Nb (columbium) (Im-3m, no. 229), pressurized to 4 GPa by MACE-MPA-0 (machine-learned potential) → V/N 17.8 Å³/atom; vs experiment: Nb (Im-3m) at ambient pressure: volume = 18.07 Å³/atom (diffraction)
ScGa3Al2N6 (Cm), +0.75% uniaxial strain along [100] by PET-OMAD-S (machine-learned potential) → strain energy per atom 0.436 meV per atom, σ_uniaxial (tensile > 0) 1.615 GPa
ordered Mg0.5Cd0.5Se (P3m1, no. 156) by r2SCAN → V/N 27.5 Å³/atom
Ga12CoTb2 (P4/nbm, no. 125) by PBE → unit-cell edge length a 5.960 Å, unit-cell parameter c 15.64 Å
Zn2NBr (P3m1, no. 156) by r2SCAN+D4 → V/N 17.6 Å³/atom
BaSrF2Cl2 (R-3m) by PBE → ΔEf -3.03 eV per atom
monoclinic caustic soda, +3% strain along [010], no Poisson relaxation by HSE06 → calculated smallest direct gap 4.750 eV
Ga8Te2Se5S, sheet by LAK (remark: doubtful) → ionization energy 5.78 eV
ordered W0.5Mo0.5N (Imm2, no. 44) by PBEsol → D(E) averaged from about 0.4 eV below to about 0.4 eV above EF 0.544 states/eV per atom
VNbTa4C4 (C2/m, no. 12) by WC → calculated bandgap energy 0.00 eV
rutile vanadium(IV) oxide by AM05 (remark: doubtful: it includes the strain energy of another functional's geometry) → ΔEf -2.35 eV per atom; vs experiment: formation enthalpy = -713 kJ/mol (tetragonal)
BiMg (P-6m2, no. 187), +1% biaxial strain parallel to (0001) by PBEsol → lattice strain perpendicular to the (0001) planes -0.787 %
perovskite sodium trifluorozincate by PBE0@PBE → calculated bandgap energy 7.25 eV
TiOF2 (titanyl fluoride) (P4/mmm, no. 123) by PBE (remark: doubtful) → effective mass of electrons 1.49 m0
PbFe2TiO6 (R3), +1% biaxial strain in the (0001) plane by PBE+U → net magnetization 0.00 μB per atom
Bi2Te2Se, sheet, +1.6% biaxial strain in its plane by LDA → harmonic average of the effective mass of holes over crystal directions 0.521 m0, strain energy per atom 3.380 meV per atom, average in-plane stress (tensile positive) 1.227 N/m
rutile GeO2 (P42/mnm) by PBE → harmonic average of the effective mass of holes over crystal directions 1.342 m0
In3CoLu2 (P63/mmc, no. 194), uniaxial strain ε = -1.2% along [0001] by PBEsol → D(E) averaged from about 0.4 eV below to about 0.4 eV above EF 0.682 states/eV per atom, largest atomic spin magnetic moment 0.034 μB, strain energy per atom 1.570 meV per atom, σ_uniaxial (tensile > 0) -1.940 GPa
TiSe2, sheet, +3% biaxial strain in its plane by PET-MAD-S 1.6 (machine-learned potential) → strain energy per atom 16.97 meV per atom, average in-plane stress (tensile positive) 2.402 N/m
Sn3CuO4 (P4mm, no. 99) by rev-vdW-DF2 → ΔEf -1.21 eV per atom
wurtzite boron monophosphide by PBE (remark: without LO-TO splitting) → highest phonon wavenumber at q = 0 (without LO–TO splitting) 796 cm^-1; vs experiment: BP (zinc blende, F-43m): highest zone-centre phonon = 794 cm⁻¹ (300 K, Raman scattering)
GaMn3 (Pm, no. 6), +0.75% biaxial strain parallel to (001) by PBEsol → D(E) averaged from about 0.2 eV below to about 0.2 eV above EF 0.978 states/eV per atom, largest atomic spin magnetic moment 2.366 μB, strain energy per atom 1.060 meV per atom, average of the two in-plane principal stresses (tension taken as positive) 2.524 GPa; vs experiment: unstrained GaMn3 (D0_22, I4/mmm): ordered moment = 3.29 μB (for Mn, 2b site, total magnitude, tilted 21 deg from c-axis, neutron diffraction)
ordered Ge0.5Si0.5O2 (P-421m, no. 113) by MACE-MPA-0 (machine-learned potential) → polycrystalline shear modulus in the Voigt-Reuss-Hill approximation 166.2 GPa, E_VRH 406.3 GPa, elastic modulus C11 341.9 GPa, elastic modulus C12 157.2 GPa, elastic modulus C13 167.8 GPa, elastic modulus C33 591.7 GPa
awaruite (FeNi3), +2.4% biaxial strain parallel to (001) by CHGNet 0.3.0 (machine-learned potential) → V/N 11.1 Å³/atom; vs experiment: unstrained FeNi3 (Pm-3m): volume = 11.14 Å³/atom (diffraction)
Nb3Al (Fm-3m, no. 225) by PBEsol → bulk modulus B 171 GPa; vs experiment: Nb3Al (Pm-3n): bulk modulus = 177 GPa (powder)
NaBiS2 (sodium bismuth disulfide) (P4/mmm, no. 123) by r2SCAN+D3(BJ) → ΔEf -0.88 eV per atom
ordered W0.75Mo0.25Se2 (P-6m2, no. 187) by rVV10 → polycrystalline shear modulus in the Voigt-Reuss-Hill approximation 33.14 GPa, E_VRH 81.74 GPa, elastic modulus C11 172.4 GPa, elastic modulus C12 38.66 GPa, elastic modulus C13 14.09 GPa
Si4CSn3 (Pm, no. 6) by PBEsol → D(E) averaged from about 0.2 eV below to about 0.2 eV above EF 0.204 states/eV per atom
Os (P63/mmc), at 2.5 GPa by r2SCAN → D(E) averaged from about 0.2 eV below to about 0.2 eV above EF 0.565 states/eV per atom, mean Fermi velocity ⟨vF⟩ 8.275 10⁵ m/s, Tm 3235 K; vs experiment: Os (hexagonal, P63/mmc) at ambient pressure: melting point = 3000 °C
Si6GeC5 (P31m) by PBE → V/N 11.9 Å³/atom
TaMo (Pm-3m) by PBEsol (remark: without LO-TO splitting) → highest phonon wavenumber at q = 0 (without LO–TO splitting) 229 cm^-1
Cd2Hg2S3Se (P3m1) by Stillinger-Weber (force field) → polycrystalline shear modulus in the Voigt-Reuss-Hill approximation 29.71 GPa, E_VRH 76.84 GPa, elastic modulus C11 104.5 GPa, elastic modulus C12 43.18 GPa, elastic modulus C13 38.60 GPa, elastic modulus C33 107.7 GPa